DFT results

[DFT-r2SCAN] HgBeS2 (I-42d): r2SCAN-BTE κl ∥ a at room temperature = 2.13 W m-1 K-1, lattice contribution to the thermal conductivity along b at room temperature (Boltzmann transport, r2SCAN meta-GGA) = 2.13 W m-1 K-1, lattice contribution to the c-axis thermal conductivity at room temperature from Boltzmann transport theory at the r2SCAN level = 1.82 W m-1 K-1, phonon MFP at 50% of cumulative κL at room temperature from the Boltzmann transport equation with r2SCAN = 16.6 nm, Tr(κL)/3 of the isotopically pure material at room temperature (BTE, r2SCAN functional) = 2.04 W m-1 K-1, τ_4ph⁻¹/τ_tot⁻¹ for heat-carrying modes (r2SCAN-BTE, T = 300 K) = 24.9 %
[DFT-r2SCAN] chalcopyrite ZnGeP2 (I-42d): r2SCAN-BTE κl ∥ a at room temperature = 41.52 W m-1 K-1, lattice contribution to the thermal conductivity along b at room temperature (Boltzmann transport, r2SCAN meta-GGA) = 41.52 W m-1 K-1, lattice contribution to the c-axis thermal conductivity at room temperature from Boltzmann transport theory at the r2SCAN level = 41.68 W m-1 K-1, phonon MFP at 50% of cumulative κL at room temperature from the Boltzmann transport equation with r2SCAN = 508.6 nm, Tr(κL)/3 of the isotopically pure material at room temperature (BTE, r2SCAN functional) = 45.19 W m-1 K-1, τ_4ph⁻¹/τ_tot⁻¹ for heat-carrying modes (r2SCAN-BTE, T = 300 K) = 8.5 % [observed: thermal conductivity = 35 W/(m K) (in the basal plane, 300 K), thermal conductivity = 36 W/(m K) (chalcopyrite, single crystal, along c)]